Simulation summary

crystal; symmetry; case; functional; result; experiment
CuAu7; C2/m; temperature: 800; PET-MAD, by heating in classical dynamics; temperature of the first symmetry change of the time-averaged structure in molecular dynamics with a universal interatomic potential 175 K; -
CoCuF₆; R3̄, No. 148; -; DFT (r2SCAN); "density 4.64 g/cm³; energy above the convex hull of competing phases -16 meV/atom; cohesive energy per atom 3.65 eV atom⁻¹"; -
U7Sn2B10; P-3m1; -; DFT (PBE); cell volume per atom 14 Å^3/atom; -
V₂CdO₆; Cmce, No. 64; -; hybrid DFT (HSE06); calculated electronic band gap 4.2 eV; -
TaLiO₂; P6₃/mmc, No. 194; -; r2SCANh; calculated electronic band gap 2.7 eV; -
CsBi2BS5; C2/m; no spin; r2SCAN+rVV10; "density 5.12 g/cm³; cohesive energy per atom 3.72 eV atom⁻¹"; -
NaHoO2; R-3m; -; optB86b-vdW; "density 6.69 g/cm³; energy above the convex hull of competing phases 5 meV/atom"; -
InCuS₂; Pna2₁, No. 33; -; DFT (r2SCAN); calculated electronic band gap 0.4 eV; InCuS2 (I-42d): band gap = 1.5 eV (optical absorption and thermoreflectance)
Li₅CsS₃; Cmcm, No. 63; -; DFT (r2SCAN); "density 2.65 g/cm³; energy above the convex hull of competing phases 51 meV/atom; cohesive energy per atom 3.35 eV atom⁻¹"; -
TiCrCs₂Cl₆; C2, No. 5; -; r2SCAN+U; calculated minimum direct energy gap 1.13 eV; -
MnO; Cmc21; -; hybrid DFT (HSE06); "highest magnetic moment on any atom 4.01 Bohr magnetons; μ_0M_s 0.00 T; energy by which FM order is favored over the best competing order -202 meV per magnetic atom"; MnO (Fm-3m): ordered moment = 5 μB (for Mn, neutron diffraction)
Ba₆S₆H₂F₆; P1, No. 1; -; r2SCAN+rVV10; cell volume per atom 21 Å^3/atom; -
Mn₇O₈; Fm3̄m, No. 225; transition: Curie; r2SCAN+U fit to orders; Curie-Weiss temperature from energy mapping -329 K; -
FeF₄; I4₁md, No. 109; -; hybrid DFT (HSE06); "calculated minimum direct energy gap 3.75 eV; density 3.41 g/cm³"; -
HgTlF₂; C2/m, No. 12; -; r2SCAN+rVV10; net magnetic moment μ 0.0 μ_B/atom; -
Fe₂BaSe₄; Cccm, No. 66; -; DFT (r2SCAN); "density 4.76 g/cm³; cohesive energy per atom 4.10 eV atom⁻¹"; -
Ba2CuO2(CO3); P-421m; -; DFT (r2SCAN); cell volume per atom 14 Å^3/atom; -
NdAuBi2; P4/nmm; -; r2SCAN+rVV10; ΔE_f -0.7 eV atom⁻¹; -
Ti3Ru3Ge2P; P-62m; -; DFT (r2SCAN); calculated electronic band gap 0.0 eV; -
BeRbAs; P6₃/mmc, No. 194; -; r2SCAN+rVV10; net magnetic moment μ 0.0 μ_B/atom; -
LuB₃O₆; C2, No. 5; -; DFT (r2SCAN); cell volume per atom 12 Å^3/atom; -
InYBa₂Te₅; Cmc2₁, No. 36; -; DFT (PBE); "density 5.52 g/cm³; energy above the convex hull of competing phases 0 meV/atom; cohesive energy per atom 3.81 eV atom⁻¹"; -
La₅Ge₃; C2/m, No. 12; -; r2SCAN+rVV10; calculated electronic band gap 0.0 eV; La5Ge3 (P63/mcm): band gap = 0 eV (metallic, no gap)
ZnLa₂Rb₂Te₅; Cmcm, No. 63; -; PET-MAD, harmonic (on a structure that the potential relaxed and DFT didn't); "lowest Γ-point optical phonon frequency from a machine-learned potential (negative if imaginary) 5 cm⁻¹; maximum phonon frequency at Γ from a machine-learned interatomic potential (no NAC) 188 cm⁻¹; MLIP-predicted frequency of the softest cell-doubling mode (negative for an unstable mode) 7 cm⁻¹; frequency of the most unstable phonon mode with a machine-learned interatomic potential (negative, or 0 if all modes are stable) 0 cm⁻¹; highest phonon frequency from a machine-learned interatomic potential 188 cm⁻¹; average phonon frequency from a machine-learning interatomic potential 88 cm⁻¹"; -